DFT results

compound	symmetry	system	theory	remark	result	measured
SnGeSiN4	Pm	-	PBE	-	shortest Si–neighbor distance in the first coordination shell 1.719 Å; maximum first-shell bond length around silicon 1.836 Å	-
alumina	R3m	uniaxial [11-20] strain of -0.75%	PBE	-	strain energy 0.435 meV per atom; uniaxial tensile stress (negative in compression) -1.850 GPa	-
NaLiClBr	R3m	1.5 GPa	LAK	-	volume per atom 20.4 Å³/atom	-
hexagonal-diamond germanium	-	ε_biax = +1.5% in the (0001) plane	Tersoff (force field)	without LO-TO splitting	highest Γ-point phonon frequency 325 cm⁻¹	unstrained Ge (4-layer polytype, P63/mmc): highest zone-centre phonon 299 cm⁻¹ (powder, Raman)
TiNbN2	C2/m	-1.5% uniaxial strain along [010]	PBEsol	-	cell parameter a 10.11 Å; lattice parameter b 2.987 Å; c-axis lattice parameter 5.314 Å; mass per unit volume 7.114 g/cm^3; mean nearest-neighbour (NN) spacing 2.122 Å; shortest N–neighbor distance in the first coordination shell 2.084 Å	-
PbSnSe2	R-3m	-	PET-OMAD-S (machine-learned potential)	without LO-TO splitting	highest Γ-point phonon frequency 137 cm⁻¹	-
Cr2CoGa	Fm-3m	4.5 GPa	PBE	-	magnetic moment 1.45 μ_B/atom	-
Fe6PbO8	I4/mmm	-	PBE+U	-	volume per atom 15.1 Å³/atom	-